Crystal & Case & Method & a [angstrom] & Length of lattice vector c [angstrom] & Density [g/cc] & Average nearest-neighbor distance ⟨dNN⟩ [angstrom] & d_min(Ir–first shell) [angstrom] & Longest Ir–neighbour distance in the first coordination sphere [angstrom] & experiment \\
\hline
D019 MoIr3 & [1-100] axis strained uniaxially by -1.5% & r2SCAN meta-GGA & 5.456 & 4.410 & 19.46 & 2.708 & 2.707 & 2.771 & unstrained MoIr3 (P63/mmc): a = 5.487, c = 4.385 Å (diffraction) \\